DFT results

crystal	space group	system	observed	theory	average volume per atom [Å^3/atom]
CuMnO2	P-1	-	CuMnO2 (C2/m): volume 11.38 Å³/atom (diffraction)	PBEsol	11.2
cubic ZrO2	Fm-3m	at 1.5 GPa	ZrO2 (Fm-3m) at ambient pressure: volume 11.34 Å³/atom (diffraction)	PBE	11.1
rock-salt LaS	Fm-3m, No. 225	-	volume 25.08 Å³/atom (diffraction)	rSCAN	25.5
YTaBr7F	P1	-	-	SevenNet-l3i5+D3(BJ) (machine-learned potential)	31.5
Gd2O3	P-4m2	-	Gd2O3 (Ia-3): volume 15.70 Å³/atom (diffraction)	SevenNet-l3i5 (machine-learned potential)	16.6
B1-MoN	Fm-3m, No. 225	-	MoN (P63mc): volume 10.01 Å³/atom (diffraction)	PBE	10.2
Hf3Si5C4Ge4	Pm	-	-	PET-OMAD-S (machine-learned potential)	14.6
cubic Li2RhAl	F-43m, No. 216	-	volume 13.57 Å³/atom (diffraction)	PET-MAD-S 1.6 (machine-learned potential)	13.2
hexagonal Y2O3	P6/mmm, No. 191	-	Y2O3 (Ia-3): volume 14.87 Å³/atom (diffraction)	PET-OMat-S+D3(BJ) (machine-learned potential)	18.5
tetragonal BaAl2ZrS6	I-42m, No. 121	-	-	PBE	20.2
LiAu6Cd	P4/mmm	-	-	AM05	16.9
Sr3CaSe4	Cmmm	-1.6% biaxial strain in the (001) plane	-	PBE	29.4